Task: estimate the PET-OMat-S (machine-learned potential) result for SnAu (P6/mmm) (3 + 3 superlattice).
Answer: volume 24 Å³ per atom
Measurements on SnAu (P63/mmc) find a volume of 22.35 Å³/atom (diffraction).

Task: estimate the GGA-PBEsol result for MgRuZn (Amm2).
Answer: computed band gap 0.0 eV

Q: What does vdW-DF3-opt2 give for Pt2Pd2SiGe (P4mm) (1 + 1 superlattice) (remark: doubtful: it includes the strain energy of another functional's geometry)?
A: The formation energy is -0.5 eV per atom.

Q: What does WC give for MoPt2 (Immm)?
A: The density of states within about 0.4 eV of the Fermi level is 0.601 states/eV per atom.

Q: What does SevenNet-l3i5 (machine-learned potential) give for ordered Ga0.5Al0.25In0.25O (R-3m) (1 + 1 superlattice)?
A: The formation energy is -1.6 eV per atom.

Q: What does SevenNet-0 (machine-learned potential) give for ordered YCo2Si0.5Ge0.5 (C2/m) (2 + 2 superlattice)?
A: The volume is 16 Å³ per atom.

Q: What does GGA-PBEsol give for HfRh2AsP (P3m1) (3 + 3 superlattice)?
A: The volume is 16 Å³ per atom.

Q: What does HSEsol give for rutile GeO2 (P42/mnm)?
A: The onset of strong absorption (10 per μm) is 6.031 eV, the reflectance at 589 nm is 9.689 %, the refractive index at 589 nm is 1.904, the extinction coefficient at 589 nm is 0.000, the refractive index at 193 nm is 2.137 and the extinction coefficient at 193 nm is 0.202.
Measurements on it find a refractive index of 2.05 (tetragonal, rutile).

Q: What does AK13 give for delafossite AgScO2 (R-3m)?
A: The hole mass (harmonic mean over directions) is 0.854 m_e.

Q: What does GGA-PBEsol give for ordered Mg0.5Cd0.5Te (P-6m2) (4 + 4 superlattice)?
A: The volume is 27 Å³ per atom.

Q: What does mBEEF give for Ti2Cd (I4/mmm)?
A: The density of states within about 0.4 eV of the Fermi level is 0.715 states/eV per atom.

Q: What does SevenNet-l3i5+D3(BJ) (machine-learned potential) give for CdSiAsP (P-4) (2 + 2 superlattice)?
A: The volume is 22 Å³ per atom.

Task: estimate the WC result for RbO (Cmce).
Answer: formation energy -1.3 eV per atom
Measurements on Rb2O2 (Immm) find a formation enthalpy of -472 kJ/mol (298 K).

Q: What does MS-PBEl give for ordered Si0.5Ge0.5S2 (P21)?
A: The hole mass (harmonic mean over directions) is 1.855 m_e.

Task: estimate the r²SCAN result for Hf3Nb3Si2 (R32) (1 + 1 superlattice).
Answer: volume 18 Å³ per atom

Q: What does GGA-PBEsol give for Hf2Pd2Ni2ZnGa (P-4m2) (1 + 1 superlattice)?
A: The formation energy is -0.6 eV per atom.